First-principles data

Crystal; Space group; System; Functional; Volume [Å³ per atom]; measured
AuAgCl₄; C2/m; +3% [001] uniaxial strain; HSE06+D3; 28.2; unstrained AuAgCl4 (C2/c): volume = 24.88 Å³/atom (diffraction)
HgAg₂SiSeTe₃; Cm; ordered Cm structure with 67% unlike-atom pairs; DFT-PBEsol; 29.0; -
KS; P-62m; -; DFT-r2SCAN; 30.5; -
Rh₇Au; Fm-3m; +1.2% [110] uniaxial strain; DFT-HSE06; 14.0; -